Crystal  Space group  System  experimental value  Method  Cell volume per atom [Å³/atom]
intermetallic Nb3Ru  Pm-3n, cubic  -  -  r²SCAN+rVV10  17
W7Co6  R-3m  -2.4% biaxial strain in the (10-10) plane  -  r2SCAN  13
In2AlP2As  P3m1, trigonal  -1.6% (0001) biaxial strain  -  r2SCAN  24
rhombohedral graphite (C)  R-3m  -  volume 8.74 Å³/atom (diffraction)  GFN1-xTB (tight binding)  9
CaSn2Te3 (calcium tin telluride)  P-3m1, trigonal  +2% (0001) biaxial strain  -  r2SCAN  34
W2S  C2/m  -  -  PBEsol  16
Ag3Cu5  P2/m  -  -  PBEsol  13
ScRuZn5  P4/mmm  -1.2% biaxial strain in the (001) plane  -  r2SCAN  16